{"formula": "Ba2Bi3", "sg": "Immm", "xc": "DFT-PBEsol", "lowest zone-center optical phonon frequency (negative if imaginary) [cm^-1]": 36.57}
{"formula": "Cd4HgTe5", "sg": "R3m", "xc": "PBEsol0+SOC", "theoretical direct band gap [eV]": 1.301, "lab value": "Cd4HgTe5 (alloy, F-43m): band gap = 1.05 eV (300 K, optical transmission)"}
{"formula": "LuWO4", "sg": "P2/c", "case": "at 10 GPa", "xc": "r2SCAN+SOC", "mean atomic volume [Å³/atom]": 11.2}
{"formula": "Nb6WAl", "sg": "Cmmm", "xc": "AM05", "theoretical bandgap [eV]": 0.00}
{"formula": "TiIrGe", "sg": "P-6m2", "xc": "DFT-PBEsol", "enthalpy of formation [eV per atom]": -0.75}
{"formula": "InGa3As4", "sg": "P-4m2", "xc": "HSE12s", "theoretical direct band gap [eV]": 1.069, "lab value": "In0.25Ga0.75As (alloy, F-43m): band gap = 1.18 eV (film, strained on GaAs, optical measurement)"}
{"formula": "BaSrCa2Si2", "sg": "Pmn21", "xc": "DFT-r2SCAN", "remark": "without LO-TO splitting", "ω_max(Γ) [cm^-1]": 240}
{"formula": "Mg2MnI6", "sg": "C2/m", "xc": "rVV10", "lowest zone-center optical phonon frequency (negative if imaginary) [cm^-1]": 43.34}
{"formula": "Zn2CdGe3As6", "sg": "C2", "xc": "HSEsol", "density of states N(E) averaged over approximately E_F ± 0.4 eV [states/eV per atom]": 0.044}
{"formula": "Ba4SrAu2S8", "sg": "I4/mmm", "xc": "MACE-MPA-0 (machine-learned potential)", "C44 [GPa]": 15.63, "Γ-point frequency of the computational cell's topmost phonon branch [cm^-1]": 294.6, "Poisson's ratio (Voigt–Reuss–Hill average)": 0.321, "longitudinal acoustic velocity (polycrystalline average) [km s⁻¹]": 3.465, "polycrystalline transverse sound velocity [km s⁻¹]": 1.778, "θ_D from the mean sound velocity [K]": 195.9}
{"formula": "La2PtAg3", "sg": "Pmm2", "xc": "WC", "density of states N(E) averaged over approximately E_F ± 0.4 eV [states/eV per atom]": 0.678}
{"formula": "PdAu3Zn4", "sg": "P4/mmm", "xc": "HISS", "mean atomic volume [Å³/atom]": 15.3}
{"formula": "PdCu2Sn4", "sg": "R-3m", "xc": "rVV10", "theoretical bandgap [eV]": 0.00}
{"formula": "Cr2O", "sg": "P-3m1", "case": "on the lattice of V2O", "xc": "DFT-HSE06", "net magnetization [μ_B/atom]": 1.43}
{"formula": "Sc5In3N8", "sg": "Pmmm", "xc": "DFT-HSE06", "mean atomic volume [Å³/atom]": 11.8}
{"formula": "YScN2", "sg": "Cmmm", "xc": "PET-OMAD-S (machine-learned potential)", "remark": "without LO-TO splitting", "ω_max(Γ) [cm^-1]": 561}